Simulation summary

At the r²SCAN level, hexagonal Sr<sub>2</sub>Cu<sub>2</sub>PAs (P-6m2) (remark: without LO-TO splitting) shows an ω<sub>max</sub>(Γ) of 234 1/cm.

At the WC level, tetragonal LaMn<sub>2</sub>Ga<sub>2</sub> (I4/mmm) (remark: not the ground state; doubtful: it includes the strain energy of another functional's geometry) shows a ΔE<sub>f</sub> of -0.11 eV atom⁻¹.

At the vdW-DF-cx level, cubic Mn<sub>3</sub>Pb (Fm-3m) (remark: not the ground state; doubtful: it includes the strain energy of another functional's geometry) shows a ΔE<sub>f</sub> of 0.71 eV atom⁻¹.

According to r²SCAN, orthorhombic W<sub>2</sub>IrRh (Cmmm) has an electrical resistivity at 300 K of 7.8 μΩ·cm.

Experiment gives GaTe (C2/m) a volume of 29.94 Å³/atom (diffraction). According to optPBE-vdW, rock-salt GaTe (Fm-3m) has a volume per atom of 26.6 A^3/atom.

In experiments on TiPt3 (P-3m1), the volume is 14.61 Å³/atom (diffraction). At the r2SCAN+rVV10 level, tetragonal TiPt<sub>3</sub> (I4/mmm) shows a volume per atom of 15.0 A^3/atom.

At the r2SCAN+D3(BJ) level, monoclinic ZrSnTe<sub>4</sub> (P2/m) shows a volume per atom of 32.3 A^3/atom.

At the r2SCAN-L level, HfWSi (P4/nmm) shows a N(E) within ~0.4 eV of E<sub>F</sub> of 0.550 states/eV per atom.

At the PBEsol level, orthorhombic WTa<sub>3</sub>C<sub>4</sub> (Amm2) shows a N(E) within ~0.2 eV of E<sub>F</sub> of 0.484 states/eV per atom, a Hill shear modulus of 69.82 GPa, a Hill Young's modulus E<sub>H</sub> of 191.4 GPa, a Poisson's ratio (Voigt–Reuss–Hill average) of 0.371, a v<sub>L</sub> (polycrystal) of 5.336 km/s and a polycrystalline transverse sound velocity of 2.417 km/s.

At the HISS level, monoclinic Pb<sub>6</sub>SSe<sub>5</sub> (C2/m) (-0.5% biaxial strain in the (100) plane) shows a calculated smallest valence-to-conduction band gap at the same k-point of 0.878 eV, an energy relative to the unstrained structure of 0.370 meV per atom and an average of the two in-plane principal stresses (tension taken as positive) of -0.416 GPa.

According to TPSS, cubic Rh<sub>3</sub>Sn (Pm-3m) has a ΔE<sub>f</sub> of -0.30 eV atom⁻¹.

According to evGW0@r2SCAN, tetragonal SrCaO<sub>2</sub> (P4/mmm) has a calculated smallest valence-to-conduction band gap at the same k-point of 5.997 eV.